Compound	Space group	Theory	Mean atomic volume [Å³ per atom]	measured
Zn₃Fe	R-3m	r2SCAN	13.1	-
AgCuP₄	Pc	r2SCAN	17.7	-
cubic perovskite TiBaO₃	-	HSE06	12.6	volume = 13.61 Å³/atom (diffraction)
Zn₂BeNi₃	P4/mmm	r2SCAN	10.6	-